DFT results

crystal & symmetry & system & functional & remark & result & measured \\
\hline
ordered InP$_{0.25}$As$_{0.75}$ & #6 & - & GGA-PBEsol & doubtful & elastic Debye temperature θ$_D$ 239.2 K & - \\
W2MoSi6 & C2/m & -0.5% biaxial strain in the (001) plane & MACE-MPA-0 (machine-learned potential) & - & volume per atom 13.4 A^3/atom & - \\
titanium niobium oxide (TiNbO$_4$) & #119 & +3.6% biaxial (001) strain at constant perpendicular cell length & GGA-PBE & - & near-Fermi-level density of states (DOS, window half-width ≈ 0.2 eV) 0.585 states/eV per atom; spin polarization around the Fermi energy 75.97 %; maximum site-projected spin moment 0.485 μ_B; energy difference ΔE with respect to the unstrained lattice 39.40 meV/atom; mean in-plane stress (negative in compression) 12.89 GPa & - \\
AlB3N3As & Pmm2 & - & revPBE+D3(BJ) & - & volume per atom 16.7 A^3/atom & - \\
SrMn4Ga12 & Im-3m & - & GGA-PBE & - & magnetic moment 0.18 Bohr magnetons per atom & - \\
SnGeSeTe & P4mm & +1.5% uniaxial strain along [100] & GGA-PBEsol & - & energy difference ΔE with respect to the unstrained lattice 0.900 meV/atom; uniaxial stress σ (positive in tension) 0.721 GPa & - \\
intermetallic FePt$_2$Ni & #123 & at 3 gigapascals & GGA-PBE & - & near-Fermi-level density of states (DOS, window half-width ≈ 0.2 eV) 0.844 states/eV per atom; average electron speed at the Fermi level 3.450 10⁵ m/s; spin polarization around the Fermi energy -55.22 %; maximum site-projected spin moment 3.158 μ_B; direction-averaged Drude plasma frequency 5.965 eV; intraband plasma energy for polarisation parallel to the basal plane 6.099 eV & - \\
CdI2-type MgI$_2$ & - & - & PBE+rVV10L & - & volume per atom 35.0 A^3/atom & volume 34.18 Å³/atom (150 K, diffraction) \\
tin tungsten oxide (SnWO$_5$) & #9 & - & AM05 & - & average ε$_∞$ 5.737; n$_{avg}$ (long-wavelength limit, mean over directions) 2.395 & - \\
intermetallic RuIr & #187 & - & GGA-PBEsol & - & lattice parameter along the a axis 2.708 Å; c 4.307 Å; density 17.81 g cm⁻³; avg. NN distance r$_{NN}$ 2.661 Å; minimum first-shell distance around Ru 2.661 Å; first-shell Ru bond distance (max.) 2.708 Å & - \\
KW3O9 & P6mm & - & GGA-PBE & - & volume per atom 14.3 A^3/atom & - \\
GeSc2S2Te2 & - & sheet, +1% biaxial strain in its plane & DFT-LDA & doubtful & workfunction 5.57 eV & - \\
Cd4HgSe2Te3 & Imm2 & +0.5% biaxial strain in the (100) plane & GGA-PBE & - & volume per atom 34.3 A^3/atom & - \\
WMoO6 & Imma & - & optB88-vdW & doubtful: the gap is so narrow that the bands may be crossed or inverted & computed band gap 0.07 eV & - \\
alpha-LiH2N & I-4 & -1.5% biaxial strain in the (110) plane & GGA-PBEsol & - & energy difference ΔE with respect to the unstrained lattice 0.689 meV/atom; mean in-plane stress (negative in compression) -0.956 GPa & - \\
ordered Sn$_{0.125}$Si$_{0.875}$ & #215 & +0.5% equibiaxial strain in (001) & AM05 & - & energy difference ΔE with respect to the unstrained lattice 0.471 meV/atom; mean in-plane stress (negative in compression) 0.723 GPa & - \\